Compound & Symmetry & System & Method & Remark & Result & experiment \\
\hline
rhombohedral CaIn2P2 & R-3m & - & r2SCAN & - & formation energy -0.77 eV/atom & - \\
BeZn2CdSe4 & P-42m & - & r²SCAN+D4 & - & static dielectric constant ε_0 9.3 & - \\
monoclinic CaTiSnO5 & C2/c & - & r2SCAN & - & mean atomic volume 13.3 Å³/atom & - \\
monoclinic GdSnO & C2/m & - & PBEsol & - & magnetic moment 0.00 μB per atom & - \\
Zn4SSe3 & Cm & -1% biaxial strain in the (001) plane & PBEsol & - & static dielectric constant ε_0 9.9 & - \\
Ta3NbAsBi3 & Cm & - & r²SCAN+SOC & - & DOS near E_F (about ±0.2 eV) 0.323 states/eV per atom & - \\
cubic aluminum nitride (AlN) & F-43m & - & LDA & - & mean atomic volume 10.3 Å³/atom & AlN (P63mc): volume 10.43 Å³/atom (diffraction) \\
ScMo2B4 & Immm & - & PBEsol & - & incompressibility 278 GPa & - \\
monoclinic molybdenum tetraphosphide (MoP4) & C2/m & - & LDA & - & mean atomic volume 15.8 Å³/atom & - \\
orthorhombic Ag5Li & Pmmm & - & PBEsol & - & DOS near E_F (about ±0.2 eV) 0.262 states/eV per atom; G_H 28.70 GPa; VRH Young's modulus 78.21 GPa; VRH Poisson's ratio 0.363; polycrystalline longitudinal sound velocity 3.789 km/s; polycrystalline transverse sound velocity 1.759 km/s & - \\
NbPd2Al & P4/mmm & at 4 GPa & PBEsol & - & lowest Γ-point phonon frequency excluding acoustic modes (imaginary reported as negative) 121.5 cm-1 & - \\
tetragonal Zr4SiSn & I422 & - & HSE06 & doubtful: it includes the strain energy of another functional's geometry & formation energy -0.66 eV/atom & - \\
hexagonal NbWGe & P-62m & - & r2SCAN & - & ρ 12.05 g/cm³; mean NN distance 2.605 Å; length of lattice vector a 7.052 Å; cell length c 3.353 Å; average nearest-neighbor distance at the 13-coordinate Nb site 2.942 Å & - \\
orthorhombic AlInO2Cl2 & Pmm2 & - & r²SCAN+D3(BJ) & - & formation energy -2.09 eV/atom & - \\
rhombohedral zirconium disulfide (ZrS2) & R-3m & under biaxial strain of -1% in the (0001) plane & HSE06+D3(BJ) & without LO-TO splitting & top zone-centre optical mode 380 cm-1 & unstrained ZrS2 (P-3m1): highest zone-centre phonon 335 cm⁻¹ (Raman at room temperature) \\
antiperovskite Sr3SnO & Pm-3m & under biaxial strain of -1.2% in the (001) plane & r2SCAN & - & mean atomic volume 26.8 Å³/atom & - \\